First-principles data

With PBE+D3(BJ), we obtain for YAgSeTe in R3m an electron effective mass of 0.73 m_0.
Calculations on NiCu$_5$Al$_2$ in R$\bar{3}$m, rhombohedral (-3% biaxial strain in the (11-20) plane) with WC yield a near-Fermi-level density of states (DOS, window half-width ≈ 0.2 eV) of 0.301 states/eV per atom, a strain energy per atom of 24.23 meV/atom and an average of the two in-plane principal stresses (tension taken as positive) of -11.61 GPa.
Calculations on Zn2SSe in P3m1 with PBE yield a lowest q = 0 optical phonon frequency ν$_{opt}$ (minus sign if imaginary) of 60.79 cm⁻¹, a direction-averaged optical dielectric constant of 6.506 and a directionally averaged long-wavelength refractive index of 2.551.
With GFN1-xTB (tight binding), we obtain for SnSi7C8 in Pm (remark: without LO-TO splitting) a highest-frequency Γ mode without LO–TO splitting of 840 cm⁻¹.
With MACE-MPA-0+D3(BJ) (machine-learned potential), we obtain for In3AlO6 in R3 (remark: without LO-TO splitting) a highest-frequency Γ mode without LO–TO splitting of 626 cm⁻¹.
With PBEsol, we obtain for CuAu-ordered AlInAs$_2$ a cell volume per atom of 25 Å3/atom.
With vdW-DF-C09, we obtain for Zn5Ge3O8 in Cm (on the lattice of Sn5Ge3O8) a near-Fermi-level density of states (DOS, window half-width ≈ 0.4 eV) of 0.167 states/eV per atom.
Calculations on BaPbSn$_2$S$_6$ in P4/mmm, tetragonal with LAK yield a computed bandgap energy of 0.0 eV.
With LDA, we obtain for Sc$_2$InN$_3$ in Immm, orthorhombic (-2.4% uniaxial strain along [100]) a directional harmonic mean hole mass ⟨1/m$_h$*⟩⁻¹ of 0.547 m_0, a strain energy per atom of 8.077 meV/atom and a tension-positive uniaxial stress of -9.617 GPa.
Calculations on CaZnO$_2$ in R$\bar{3}$m, rhombohedral (R-3m order with 38% unlike pairs) with PBEsol yield a cell volume per atom of 11 Å3/atom.
With RPBE, we obtain for cubic caesium hexafluoroaluminate (-1% uniaxial strain along [111]) a cell volume per atom of 22 Å3/atom. In the lab, unstrained Cs3AlF6 (Fm-3m) shows a volume of 20.26 Å³/atom (diffraction).
Calculations on Al2PAs in Cc with PBEsol yield a heat of formation of -0.5 eV/atom.
With PBEsol, we obtain for strontium titanium trioxide in Amm2, orthorhombic (+3% uniaxial strain along [001]) a computed bandgap energy of 2.0 eV. Experimentally, unstrained SrTiO3 (cubic perovskite, Pm-3m) has a band gap of 3.3 eV (indirect, approximate).
With PBE, we obtain for rubidium trifluorocadmate in Pm$\bar{3}$m, cubic (-0.75% biaxial strain in the (110) plane) a strain energy per atom of 0.760 meV/atom and an average of the two in-plane principal stresses (tension taken as positive) of -0.656 GPa.
With PBE, we obtain for ErMn$_4$Sn$_2$ in I4/mcm, tetragonal a cell volume per atom of 17 Å3/atom.
With SevenNet-0 (machine-learned potential), we obtain for KCrAs2O7 in C2 (-3% biaxial strain in the (001) plane) (remark: doubtful: the cells may differ in a second way, such as a distortion that only some of them made, so their differences needn't come from the stated change) a strain energy per atom of 6.880 meV/atom and an average of the two in-plane principal stresses (tension taken as positive) of -1.121 GPa.